Calculated properties

AlNaSe2 (No. 164) / DFT (LDA) / incompressibility: 55 GPa
La2LuSn2 (Immm), on the lattice of La2ScSn2 / OFR2 / calculated band gap: 0.00 eV
InZnPTe (No. 160) / RPA@r²SCAN (remark: doubtful: it includes the strain energy of another functional's geometry) / formation energy: -0.45 eV per atom
C10H6S2 (P-1), at 0.5 GPa / r²SCAN+D3(BJ)-ATM / average volume per atom: 10.8 Å³ per atom; vs observed: C10H6S2 (P-1) at ambient pressure: volume 11.80 Å³/atom (298 K, diffraction)
Al4PtCoRh2 (No. 166), +2% (0001) biaxial strain, out-of-plane dimension fixed / DFT-PBEsol / mean distance to the closest neighbouring atom: 2.517 Å / distance from aluminum to the closest atom in its first coordination shell: 2.475 Å / longest Al bond length in the first coordination shell: 3.115 Å
CdSrF4 (No. 63) / DFT-r2SCAN / effective mass of electrons: 0.57 m_0
Cd2Zn4SSe5 (Cm) / PET-MAD-S 1.6 (machine-learned potential) (remark: without LO-TO splitting) / ω_max(Γ): 301 cm^-1
MoTaO5 (No. 129) / AM05 / average volume per atom: 13.9 Å³ per atom
Al2In3N2As3 (No. 160) / DFT-r2SCAN / formation energy: -0.30 eV per atom
gamma-Ta2Ba4O9 (No. 176) / LC-ωPBE / calculated band gap: 11.04 eV
C10H12Cl2AgN4O2 (No. 2), pressurized to 3 GPa / HSE06+D3(BJ) / average volume per atom: 9.1 Å³ per atom
Ag3PSe4 (No. 31), +1.6% (100) biaxial strain, out-of-plane dimension fixed / DFT-PBEsol / E_strain: 3.905 meV/atom / average of the two in-plane principal stresses (tension taken as positive): 1.669 GPa
Zn5CaSe6 (No. 12) / DFT-r2SCAN / calculated minimum direct band gap: 1.332 eV
C12H4F4At2O2 (No. 2) / r²SCAN+D4 / calculated band gap: 0.94 eV
TaNb3Co2Si4 (C2) / DFT-HSE06 / average DOS within approximately ±0.2 eV of the Fermi level: 0.433 states/eV per atom
Ti4TaAl5 (P4/mmm) / DFT-r2SCAN / average volume per atom: 16.2 Å³ per atom
Y3NiZn2Al3 (P-62m), +2% uniaxial strain along [0001] / vdW-DF3-opt1 / average volume per atom: 19.0 Å³ per atom
Ni2Mg (No. 227) / DFT (LDA) / average DOS within approximately ±0.2 eV of the Fermi level: 0.910 states/eV per atom / G_VRH: 77.03 GPa / modulus of elasticity (Hill average): 197.4 GPa / C11: 232.0 GPa / C12: 109.7 GPa / C44: 89.87 GPa
Al8N2P4SbAs (No. 38) / DFT-r2SCAN / longest P bond length in the first coordination shell: 2.373 Å
Pt2Ni9Ge (P4/mmm) / r²SCAN+rVV10 / calculated band gap: 0.00 eV
Ta2Mg2O7 (No. 12), [100] axis strained uniaxially by -0.5% / DFT-HSE06 / calculated minimum direct band gap: 5.584 eV / median photon energy of the optical transitions: 10.46 eV
FeB2 (No. 191), same cell size and shape as AlB2 / DFT-r2SCAN / net magnetic moment μ: 1.12 μ_B/atom
FeCo2PtN (P4/mmm), +2% biaxial strain in the (001) plane / DFT-PBEsol / net magnetic moment μ: 1.20 μ_B/atom
beta-TiAl2O5 (No. 63) / DFT-PBEsol / formation energy: -3.09 eV per atom; vs observed: formation enthalpy -629.9 kcal/mol (298 K)
Al3Ru4Nb (No. 123) / vdW-DF / average DOS within approximately ±0.4 eV of the Fermi level: 0.555 states/eV per atom
TaCu (Pm-3m) / OFR2 / formation energy: 0.19 eV per atom
Cu2Pd4YSi (No. 166) / v2-sregTM / average DOS within approximately ±0.2 eV of the Fermi level: 0.470 states/eV per atom
ordered CuGa0.5Al0.5Se2 (No. 39), ε_biax = +2.4% in the (001) plane / DFT-PBEsol / average volume per atom: 22.0 Å³ per atom
C4H12Br4FeP (No. 216), ε_biax = -1% in the (001) plane / HSE06+D3 / net magnetic moment μ: 0.23 μ_B/atom
BeZnSi2As4 (I-42m) / DFT-r2SCAN / theoretical density: 4.443 g/cm^3 / mean distance to the closest neighbouring atom: 2.300 Å / lattice constant a: 5.423 Å / c: 10.93 Å / mean Si-site bond distance (CN = 4): 2.385 Å
C10H6Ga2F4N4 (No. 12), [001] axis strained uniaxially by -1.5% / r²SCAN+rVV10 (remark: doubtful) / directional harmonic mean hole mass ⟨1/mh*⟩⁻¹: 2.138 m_0
alpha-CrSr2O4, 120° spin-spiral state / DFT-r2SCAN / net magnetic moment μ: 0.00 μ_B/atom